tetragonal CsPb2Br5 (space group I4/mcm) (on the r2SCAN+rVV10 structure) was studied in QSGW, where its calculated direct gap Eg^dir equals 5.98 eV.
Within LDA, zinc-blende ZnS is found to have a calculated direct gap Eg^dir of 2.12 eV. In experiments on ZnS (F-43m), the band gap is 3.84 eV (β, zincblende).
K2CrO4 (space group Pnma) was studied in HSEsol, where its calculated direct gap Eg^dir equals 4.68 eV.
RbY(TeO3)2 (space group Pnma, No. 62) (structure from r2SCAN relaxation) was studied in r2SCANh, where its calculated direct gap Eg^dir equals 4.19 eV.
Within HSE06, CaZn2P2 (space group P-3m1, No. 164) (structure from r2SCAN relaxation) is found to have a calculated direct gap Eg^dir of 1.94 eV.
Within B3LYP, Tl3PS4 (space group Pnma, No. 62) (geometry: r2SCAN-rVV10) (remark: it relaxed far from the starting structure) is found to have a calculated direct gap Eg^dir of 3.10 eV. Experiment gives it a band gap of 2.0 eV (from S K emission and absorption edges, error 0.2 eV, X-ray emission and absorption).
Within G0W0@r2SCAN, plus r2SCAN's shift by spin-orbit coupling, chalcopyrite AgAlTe2 (geometry: r2SCAN-rVV10) is found to have a calculated direct gap Eg^dir of 2.16 eV. In the lab, AgAlTe2 (I-42d) shows a band gap of 2.27 eV (chalcopyrite, direct).
CsYHgSe3 (space group Cmcm, No. 63) (geometry: r2SCAN-rVV10) was studied in an optimally tuned hybrid with spin-orbit coupling, where its calculated direct gap Eg^dir equals 2.73 eV. In experiments on CsYHgSe3 (Cmcm), the band gap is 2.54 eV (orthorhombic, single crystal, (001) face, measured on (001) crystal face).
Within QSGW with the vertex, TlBiS2 (space group R-3m, No. 166) (geometry: r2SCAN-rVV10) is found to have a calculated direct gap Eg^dir of 0.97 eV. In the lab, TlBiS2 (R-3m) shows a band gap of 0.4 eV.
Within HSEsol, alpha-Ag3VO4 is found to have a calculated direct gap Eg^dir of 2.46 eV.
SmScO3 (space group Pnma) was studied in PBE (remark: 4f levels left out), where its calculated direct gap Eg^dir equals 4.42 eV. Experimentally, SmScO3 (Pnma) has an optical gap of 5.55 eV (from extrapolating the direct absorption edge, at an unstated temperature, by spectroscopic ellipsometry, on a film).
Within LC-ωPBE, CsCl-type TlCl (geometry: r2SCAN-rVV10) is found to have a calculated direct gap Eg^dir of 7.09 eV. In experiments on it, the smallest direct gap is 3.42 eV.
Within HSEsol, cyclohexasulfur (S) is found to have a calculated direct gap Eg^dir of 3.33 eV.
Within B3LYP, KInS2 (space group C2/c) is found to have a calculated direct gap Eg^dir of 3.28 eV.
BaCuSF (space group P4/nmm) (on the r2SCAN structure) was studied in HSE06 with spin-orbit coupling, where its calculated direct gap Eg^dir equals 2.76 eV. In experiments on it, the band gap is 3.2 eV (298 K, bulk sample, undoped).
Na2Ta4O11 (space group R-3c) was studied in PBEsol, where its calculated direct gap Eg^dir equals 3.64 eV. When it is measured, the smallest direct gap is 4.5 eV (powder, UV-vis diffuse reflectance).